DFT results

DFT-PBEsol run on BaPdBi2O6 in R3 (remark: doubtful) finished: static relative permittivity = 23.0
vdW-DF-C09 run on orthorhombic AgInSn in Ima2 finished: formation energy = -0.03 eV per atom
DFT (r2SCAN) run on rock-salt InSe in Fm-3m, +1% [001] uniaxial strain (remark: without LO-TO splitting) finished: highest phonon wavenumber at q = 0 (without LO–TO splitting) = 98 cm-1; vs experiment: unstrained InSe (gamma (layered), R3m): highest zone-centre phonon 227 cm⁻¹ (Raman)
r2SCAN+SOC run on rhombohedral Ca3Zn3BiP2H3 in R3 finished: hole conductivity effective mass (directional harmonic mean) = 0.336 m0
DFT-PBEsol run on SrAg2GeS3Se in P1 (remark: doubtful: the gap is so narrow that the bands may be inverted) finished: electron effective mass m* = 0.23 m0
PET-OMat-S (machine-learned potential) run on rhombohedral In4AlP4Sb in R3m finished: shear modulus (VRH average) = 29.95 GPa, VRH-averaged elastic modulus E = 76.19 GPa, elastic constant C11 = 102.1 GPa, elastic constant C12 = 35.78 GPa, elastic constant C13 = 29.07 GPa, elastic constant C33 = 109.6 GPa
DFT-PBEsol run on trigonal LiSrCuF6 in P312 finished: formation energy = -2.60 eV per atom
DFT (r2SCAN) run on tetragonal Al4P2AsSb in I-4 finished: isotropic aggregate VS = 3.677 km s⁻¹, θD from the mean sound velocity = 427.3 K